Computed values

Crystal, Symmetry, Case, Theory, Remark, Result, observed
cubic Ra₂AlNbO₆, No. 225, -, HSE, -, computed minimum direct band gap 4.49 eV, -
orthorhombic La₂YGaO₆, No. 36, -, r²SCAN, -, total magnetic moment per atom 0.00 μ_B/atom, -
hexagonal MgO, No. 194, -, r²SCAN, -, average volume per atom 9.3 Å3/atom, "MgO (Fm-3m): volume = 9.34 Å³/atom (296 K, diffraction)"
monoclinic CsBS₂, No. 15, -, r2SCAN+rVV10, -, density ρ 3.40 g/cc; energy relative to the most stable decomposition products 9 meV per atom; cohesive energy 4.34 eV per atom, -
rhombohedral La₂GeCl₂, No. 166, -, HSE, -, computed band gap Eg 0.70 eV, -
LaRhGe, Pnma, -, r²SCAN, -, average volume per atom 22.3 Å3/atom, -
α-WB, I41/amd, (110) surface, r²SCAN, -, surface energy σ 2.49 J/m2, -
monoclinic TlSn₂F₅, No. 11, -, optB86b-vdW, -, enthalpy of formation -2.21 eV per atom, -
β-ZrNCl, -, -, QSGW with the vertex, -, vertex-corrected QSGW band gap 3.34 eV; lowest direct QP bandgap (QSGW incl. vertex correction) 3.72 eV, "band gap = 3.0 eV, smallest direct gap = 3.4 eV (at an unstated temperature, by optical absorption)"
cubic (3C) BN layer with a thickness of 20 µm and a doping density of 4 × 10¹⁵ cm⁻³, -, -, GGA-PBEsol, -, formation enthalpy from the binaries 0.0 meV per atom, -
silicon (111) surface strained by −2% with iodine on two-thirds of its sites and fluorine on the rest, -, -, GGA-PBEsol, -, grafting energy -0.647 eV per site, -
"(Be, Te) co-doped GaAs–25% AlAs (10^18.6 cm⁻³ Be, 10^17.55 cm⁻³ Te) annealed at 400 °C after growth at 400 °C in 10^−1 bar of hydrogen at anion share 1", -, -, HSE (33% exact exchange) defect energies in mass action, -, common logarithm of the number of holes per cubic centimeter 18.33; μ − μ_sat 0.433 eV, -
trigonal MgZn₆Ge₄TeO₁₈, No. 143, -, GGA-PBEsol, -, density ρ 6.12 g/cc, -
"GaP with 45% InP, doped with 10^18.85 cm⁻³ Mg and 10^18.8 cm⁻³ Te, grown at 1000 °C with anion share 0.5 and 10^−1 bar of hydrogen, annealed at 475 °C", -, -, VASP (PBEsol), -, common logarithm of the number of holes per cubic centimeter 17.88; common logarithm of the solubility per cubic centimeter 19.51; μ − μ_sat -0.170 eV, -
"ZnTe, doped with 10^17.5 cm⁻³ P and 10^17.5 cm⁻³ S, grown at 700 °C with anion share 0.2", -, -, VASP (PBEsol), -, common logarithm of the number of holes per cubic centimeter 17.65; thermal ionisation energy of the acceptor 0.0447 eV; μ − μ_sat -0.542 eV, -
"MoS2, doped with 10^20.7 cm⁻³ Nb, grown at 700 °C with anion share 0.6", -, -, VASP (PBEsol with hybrid band edges), -, common logarithm of the number of holes per cubic centimeter 20.70; thermal ionisation energy of the acceptor 0.177 eV; common logarithm of the solubility per cubic centimeter 20.24; μ − μ_sat 0.440 eV, -
Li3Zn2SbO6, C2/m, -, r²SCAN, -, average volume per atom 9.6 Å3/atom, -
hexagonal BaAuSi, No. 194, -, GGA-PBE, -, density ρ 7.30 g/cc; energy relative to the most stable decomposition products 43 meV per atom; cohesive energy 3.76 eV per atom; N(EF) 0.75 per eV per atom, -
rhombohedral PbGeO₃, No. 148, -, vdW-DF3-opt2, -, total magnetic moment per atom 0.00 μ_B/atom, -
"450 °C-annealed GaSb with a GaAs content of 45% and zinc doping of 10^17.8 cm⁻³ (growth conditions: 700 °C, anion share 0.7, 10^−1 bar hydrogen)", -, -, VASP (PBEsol with hybrid band edges), "in holes, at the solubility limit", log10 doping limit (cm⁻³) 20.24, -
rhombohedral Sr₃Sn₄Te₇, No. 146, -, "the study of doping limits (r2SCAN+rVV10, against HSE06's band edges)", -, E_pin(p-type) − E_VBM -0.13 eV; CBM energy minus n-type Fermi-level pinning energy 0.80 eV, -
hexagonal Pd₂PtSn₃, No. 193, (11-20) surface, RPBE, -, RPBE adsorption energy of C 4.18 eV; DFT-RPBE CH₃ adsorption energy 0.77 eV; RPBE adsorption energy of C relative to that of CH₃ 3.41 eV, -
tetragonal CaBiO₂Br, No. 107, -, DD-r2SCANH with spin-orbit coupling, -, offset of the lowest direct gap above the band gap computed with DD-r²SCANH 0.10 eV, -
orthorhombic ZnBeS₂, No. 33, substitutional Li on the Be site, "the study of a defect (r2SCAN, against HSE06's band edges, with one trapped carrier's self-interaction removed)", -, defect formation enthalpy at mid-gap EF under the growth conditions most favourable to the defect -0.40 eV, -
monoclinic Bi₂InS₄Cl, No. 12, -, vdW-DF3-opt2, -, total magnetic moment per atom 0.00 μ_B/atom, -
orthorhombic RhB, No. 63, -, r²SCAN, -, average volume per atom 9.8 Å3/atom, -
trigonal YOF, -, -, r2SCAN+rVV10, -, "electron DOS mass 5.27 m₀; lightest principal electron mass 0.91 m₀; energy of the next band above the CBM at the same k-point, relative to the CBM 1.78 eV; DOS effective mass md* for holes 8.68 m₀; effective hole mass mh* along the direction of smallest mass 1.93 m₀; energy separation to the next band at the valence band maximum 0.64 eV", -
rhombohedral BaTa₂O₃(AsO₄)₂, No. 167, -, r²SCAN, -, electronic contribution to the dielectric constant from r2SCAN 3.67, -
rhombohedral Sn₂Bi₄TeSe, No. 160, -, rev-vdW-DF2, -, enthalpy of formation -0.15 eV per atom, -
"Au on Pd(100) at −2% strain, at 330 K and 0.3 ML/s", -, -, VASP (PBE), -, terrace diffusion barrier 0.552 eV; activation barrier for downward interlayer transport 0.488 eV; log₁₀(N_isl/cm⁻²) 12.67; fraction of the seed layer still exposed at 1 ML 5.52 %; fraction of atoms exchanged into the seed layer 0.0 %, -
orthorhombic DyMgSi, No. 62, (102) surface, r²SCAN, -, surface energy σ 1.18 J/m2, -
cubic Li₂PtSn, No. 216, -, r²SCAN, -, average volume per atom 15.7 Å3/atom, -